Computed values

Formula, Symmetry, Case, observed, Theory, Result
GeBiSb3Te7, P3m1, "biaxial ε∥ = -0.75%, (0001) plane", -, r²SCAN+rVV10, unit-cell parameter a 4.264 angstrom; cell length c 24.39 angstrom; theoretical density 6.660 g/cm3; avg. NN distance rNN 3.013 angstrom; shortest Sb nearest-neighbour distance 2.994 angstrom; largest Sb–ligand distance in the first coordination shell 3.177 angstrom
iridium cobalt silicide IrCoSi2, P21, -1.2% [001] uniaxial strain, -, DFT-PBEsol, unit-cell parameter a 4.585 angstrom; b-axis length 4.613 angstrom; cell length c 4.524 angstrom; theoretical density 10.67 g/cm3; avg. NN distance rNN 2.351 angstrom; shortest Ir nearest-neighbour distance 2.399 angstrom
Sc2InN3, Immm, -, -, DFT-PBE, unit-cell parameter a 3.253 angstrom; b-axis length 4.589 angstrom; cell length c 9.687 angstrom; theoretical density 5.667 g/cm3; avg. NN distance rNN 2.248 angstrom; shortest In nearest-neighbour distance 2.294 angstrom
TaNbC2, P-6m2, -, -, DFT-PBE, unit-cell parameter a 3.054 angstrom; cell length c 5.752 angstrom; theoretical density 10.65 g/cm3; avg. NN distance rNN 2.273 angstrom
platinum silicide Pt2Si3, P63/mmc, +1% [1-100] uniaxial strain, "Pt2Si3 (P63/mmc): a = 3.841, c = 11.924 Å (film, X-ray diffraction)", DFT-PBE, unit-cell parameter a 3.961 angstrom; cell length c 12.08 angstrom; theoretical density 9.684 g/cm3; avg. NN distance rNN 2.477 angstrom; shortest Pt nearest-neighbour distance 2.434 angstrom; largest Pt–ligand distance in the first coordination shell 2.731 angstrom
pyrite-type CdSe2, -, -, a = 6.615 Å, DFT-PBEsol, unit-cell parameter a 6.612 angstrom; theoretical density 6.211 g/cm3; avg. NN distance rNN 2.518 angstrom
hafnium tin oxide HfSn3O8, P-4m2, -, -, DFT-PBEsol, unit-cell parameter a 3.561 angstrom; cell length c 10.69 angstrom; theoretical density 8.121 g/cm3; avg. NN distance rNN 2.037 angstrom
CoCu2, I4/mmm, -, -, DFT-PBE, unit-cell parameter a 2.493 angstrom; cell length c 11.23 angstrom; theoretical density 8.849 g/cm3; avg. NN distance rNN 2.493 angstrom